CaGa2Ge2O8 in P21/c was studied in r2SCAN, where its volume equals 13.9 Å³/atom.

CsMgI3 in P63/mmc was studied in r2SCAN+rVV10, where its hole mass in the heaviest direction equals 1.55 mₑ, its holes' distance to the next band at their edge equals 0.32 eV, its electrons' least distance to the next band, among the states near their edge equals 0.46 eV, its holes' least distance to the next band, among the states near their edge equals 0.19 eV, its distance from the electrons' edge to the other spin's equals 0.00 eV and its distance from the holes' edge to the other spin's equals 0.00 eV.

ReTcZn intermetallic in No. 164 was studied in PBEsol with the coupling to phonons, where its Sommerfeld coefficient γ equals 6.67 mJ/(mol K²).

epsilon-In2S3 was studied in PBEsol, on the structure from r2SCAN+rVV10, of the electrons alone, at long wavelengths, where its refractive index in PBEsol equals 3.090 and its birefringence in PBEsol equals 0.017. When In2S3 (γ, P-3m1) is measured, the refractive index is 3.06 (300 K, As-doped).

Within PBEsol, AcTh2 intermetallic in No. 139 is found to have a net moment of 0.00 μB/atom.

Within r2SCAN+rVV10 with independent particles and HSE06's gap, at long wavelengths, mercury tin fluoride (Hg3SnF6) in No. 2 is found to have a long-wave birefringence by independent particles of 0.705 and a long-wave refractive index by independent particles of 2.11.

ordered Na0.5Li0.5Pd in No. 187 (wavelength: 633, thickness: 10) was studied in r2SCAN, for the best-conducting or the mean polarisation, where its energy of the lowest plasmon for the best-conducting or the mean polarisation equals 7.20 eV.

Lu4RuOs in Cmmm was studied in r2SCAN, where its net moment equals 0.00 μB/atom.

Within r2SCAN+rVV10, KAsH2 in No. 11 is found to have a density of 2.34 g/cm³, an energy above competing phases of 3 meV/atom and a cohesive energy of 2.46 eV/atom.

cubic perovskite RbMgCl3 was studied in r2SCAN+rVV10, where its volume equals 24.6 Å³/atom. As measured, RbMgCl3 (P63/mmc) has a volume of 25.54 Å³/atom (diffraction).

scandium molybdenum oxide (Sc2MoO6) in No. 149 was studied in r2SCAN+rVV10, where its calculated least direct gap equals 2.55 eV.

Within r2SCAN, the (100) face of magnesium hydride (MgH2) in No. 141 is found to have a surface energy of 0.53 J/m2.

Within r2SCAN, NaSr2Rh intermetallic in No. 166 is found to have an energy of formation of -0.05 eV/atom.

Within r2SCAN, indium aluminum oxide (InAlO3) in No. 194 is found to have a density-of-states mass of the electrons of 0.30 mₑ, an electron mass in the lightest direction of 0.30 mₑ, an electron mass in the heaviest direction of 0.31 mₑ, an electrons' distance to the next band at their edge of 1.76 eV, a density-of-states mass of the holes of 6.23 mₑ and a hole mass in the lightest direction of 1.20 mₑ.

LaLuCCl2 in No. 156 was studied in r2SCAN+D4, where its density equals 5.67 g/cm³ and its energy above competing phases equals 143 meV/atom.

Cs3BeI5 in I4/mcm was studied in HSE06, where its energy of formation equals -1.40 eV/atom.

tetragonal TiRh was studied in r2SCAN, for the best-conducting or the mean polarisation, where its energy of the lowest plasmon for the best-conducting or the mean polarisation equals 11.86 eV.

Within rev-vdW-DF2, Hg2O in P-1 is found to have a net moment of 0.00 μB/atom.

Within HSE06, YBiCI2 in No. 156 is found to have a calculated least direct gap of 2.20 eV.

Within r2SCAN+rVV10, Cs2NaAlSb2 in Ibam is found to have a density of 4.25 g/cm³ and a cohesive energy of 2.65 eV/atom.

Within r2SCAN+rVV10, K2LiBAs2 in No. 66 is found to have a density of 2.61 g/cm³ and a cohesive energy of 3.09 eV/atom.

Within Boltzmann equation in PET-MAD, on a structure that the potential relaxed and DFT didn't, rhodium selenide (Rh2Se3) in No. 11 (temperature: 300) is found to have a share of the lattice thermal conductivity that is tunnelling between modes at 300 K by the Boltzmann equation in a learned potential of 4 %, a share of the heat-carrying phonons' scattering that is by four-phonon collisions at 300 K by the Boltzmann equation in a learned potential of 5 % and a free path beyond which half of the heat is carried at 300 K by the Boltzmann equation in a learned potential of 16.9 nm.

Within rev-vdW-DF2, Lu2O2ICl in No. 129 is found to have an energy of formation of -2.96 eV/atom.

vanadium iridium germanide (VIrGe) in No. 62 was studied in r2SCAN, where its volume equals 14.9 Å³/atom.

KPO3 in No. 14 (gap: G0W0) was studied in the Bethe-Salpeter equation (on r2SCAN's bands, from G0W0's gap), where its calculated photon energy of the first bright exciton (counted from G0W0's gap) equals 7.94 eV.

Within optB86b-vdW, K3AgBr4 in Pm-3m is found to have an energy of formation of -1.38 eV/atom.

Within r2SCAN, K2BaPb intermetallic in No. 59 is found to have a density of 3.84 g/cm³, an energy above competing phases of 70 meV/atom, a cohesive energy of 1.96 eV/atom and a states at Fermi level of 0.06 per eV per atom.

Within r2SCAN+rVV10, thallium vanadium oxide (Tl4V2O7) in No. 186 is found to have a volume of 18.8 Å³/atom. Measurements on Tl4V2O7 (P-3m1) find a volume of 18.17 Å³/atom (293 K, diffraction).

Within LDA, AlB2-type BeB2 is found to have a repulsion by spin fluctuations μₛ of 0.05.

elpasolite Cs2LiYCl6 was studied in r2SCAN, of the electrons alone, at long wavelengths, where its birefringence equals 0.000 and its refractive index equals 1.690. As measured, it has a refractive index of 1.81 (at 305 nm).

Within r2SCAN, simple cubic Bi is found to have a density of 10.08 g/cm³, a cohesive energy of 2.21 eV/atom and a states at Fermi level of 0.535 per eV per atom. In the lab, Bi (R-3m) shows a cohesive energy of 50 kcal/mol (298 K). In the lab, Bi (native bismuth, R-3m) shows a density of 9.8 g/cm³.

Within r2SCAN, Cd2PoSe in Pmn21 is found to have a calculated band gap of 0.00 eV.